monoclinic ordered Ta0.5Nb0.5Re (No. 12) was studied in LAK, where its E_f equals -0.27 eV/atom.
Within r2SCAN+rVV10, Ni2SeS (P-6m2) (1 + 1 superlattice) (remark: doubtful: it includes the strain energy of another functional's geometry) is found to have an E_f of -0.34 eV/atom.
Within DFT-PBEsol, orthorhombic platinum monosilicide (No. 62) is found to have an E_f of -0.74 eV/atom. When it is measured, the formation enthalpy is -120 kJ/mol, or -0.62 eV/atom (298.15 K).
Within DFT (LDA), tetragonal Ru2Co2Zn2SiGe (No. 115) (2/2 SL) (remark: doubtful: it includes the strain energy of another functional's geometry) is found to have an E_f of -0.28 eV/atom.
Within DFT-PBE, orthorhombic ordered Zr0.5Ti0.5Ge (No. 38) is found to have an E_f of -0.52 eV/atom.
trigonal Ga3PAsSb (No. 156) was studied in DFT-PBE (remark: doubtful: it includes the strain energy of another functional's geometry), where its E_f equals -0.25 eV/atom.
trigonal Ni2Cu2AlIn (No. 156) (1/1 SL) was studied in PET-OMat-S (machine-learned potential), where its E_f equals 0.09 eV/atom.
Within r2SCAN+rVV10, a 2D form of WSeTe (remark: doubtful: it includes the strain energy of another functional's geometry) is found to have an E_f of -0.23 eV/atom.